Simulation summary

| formula | space group | system | functional | remark | result | experiment |
|---|---|---|---|---|---|---|
| orthorhombic Zr3AgN(1 3 0) slab | Cmcm, #63 | - | r²SCAN | - | electron work function 3.7 eV | - |
| monoclinic Sn5(BF4)F9 | P21/c, #14 | - | r²SCAN+rVV10 | - | shear elastic modulus 11 GPa; modulus of elasticity 27 GPa | - |
| 1T-CrSe2 | - | - | vdW-DF-cx | - | E_f -0.5 eV per atom | - |
| Cu4O(PO4)2 | P-1 | - | r²SCAN | - | maximum local magnetic moment 0.67 Bohr magnetons; saturation magnetization 0.00 T; magnetic energy difference ΔE = E_other − EFM (lowest-energy other order) -18 meV per magnetic atom | - |
| hexagonal TmNi3Ga2(30-31) slab | P6/mmm, #191 | - | RPBE | - | H adsorption energy (RPBE) -0.53 eV | - |
| PbZrO3 | Pbam | - | HSE06 | without LO-TO splitting | highest Γ-point phonon frequency 789 1/cm | - |
| orthorhombic AgGaTeSe | I212121, #24 | - | HSE06 with spin-orbit coupling where it matters, at 300 K | - | density of states effective mass of holes calculated with the HSE06 hybrid functional 0.44 m0 | - |
| Al2Ge2O7 | C2/c | interstitial Cu | the study of a defect (r²SCAN, against HSE06's band edges) | - | E_f(defect) at EF = (EV + EC)/2 for the most favorable chemical potentials 1.04 eV; formation energy of the interstitial with the Fermi level at midgap, referenced to the pure element 1.04 eV | - |
| Ge4SeS3 | P-1 | Sn on Se's site | the study of a defect (r²SCAN+rVV10, against HSE06's band edges) | - | E_f(defect) at EF = (EV + EC)/2 for the most favorable chemical potentials 2.22 eV | - |
| orthorhombic Sc6Fe2In | Immm, #71 | - | r²SCAN | - | mean E_vac for a set of vacancies 1.37 eV | - |
| orthorhombic Rb3AuSn4 | Pmmn, #59 | - | r²SCAN | - | lowest antisite pair formation energy 1.48 eV | - |
| orthorhombic Hf3Co | Cmcm, #63 | - | r²SCAN | - | shear elastic modulus 40 GPa; modulus of elasticity 108 GPa | - |
| triclinic Y17Zr6TiO36 | P1, #1 | - | r²SCAN | - | volume per atom 14 Å³ per atom | - |
| orthorhombic Mg2ZnO3 | Immm, #71 | - | r²SCAN, without spin-orbit coupling, over all directions | - | CBM effective mass 0.33 m0 | - |
| rhombohedral GeSb2Te4 | R3m, #160 | - | r²SCAN+rVV10 | - | sliding energy barrier 2.80 meV/Å^2; sliding energy barrier (higher value if there are two interlayer gaps) 2.80 meV/Å^2 | - |
| trigonal NiV2S4 | P-3m1, #164 | - | r²SCAN+rVV10 | - | E_exf per unit area 27.1 meV/Å^2 | - |
| orthorhombic LaInO3(1 0 0) slab | Pnma, #62 | - | G₀W₀@r²SCAN, with the vacuum from r²SCAN | about 0.4 eV less on a face of like energy | depth of the G0W0 conduction band minimum below the vacuum level at the most stable surface 2.42 eV; IP (G0W0, most stable surface) 7.12 eV | - |
| triclinic ordered Ag2ZnSn0.125Si0.875O4 | P1, #1 | - | r²SCANh | - | crystal density 6.06 g/cm³; signed distance to the hull of all other phases (positive above) 27 meV atom⁻¹ | - |
| cubic Fe21Al2B6 | Fm-3m, #225 | He interstitial (He_i) | r²SCAN | - | binding energy (BE) of one additional He atom -4.22 eV; ΔV_rel(He_i) 4.9 Å3; change in total cell magnetisation on addition of one helium atom 0.54 Bohr magnetons | - |
| monoclinic Bi4RhGe5O18 | Pm, #6 | - | r²SCAN | - | total magnetic moment per atom 0.1 μ_B/atom | - |
| rhombohedral SbAs | R3m, #160 | - | LDA | - | crystal density 6.67 g/cm³; signed distance to the hull of all other phases (positive above) 6 meV atom⁻¹; N(EF) 0.11 per eV per atom | SbAs (allemontite, R-3m): density 6 g/cm³ |
| Mg2Pd5Sn | Pbam | - | r²SCAN | - | volume per atom 16 Å³ per atom | - |
| orthorhombic MnCoP2 | Pmc21, #26 | - | r²SCAN | - | incompressibility 164 GPa | - |
| orthorhombic FeB4 | Pnnm, #58 | - | r²SCAN | - | volume per atom 7 Å³ per atom | volume 7.28 Å³/atom (diffraction) |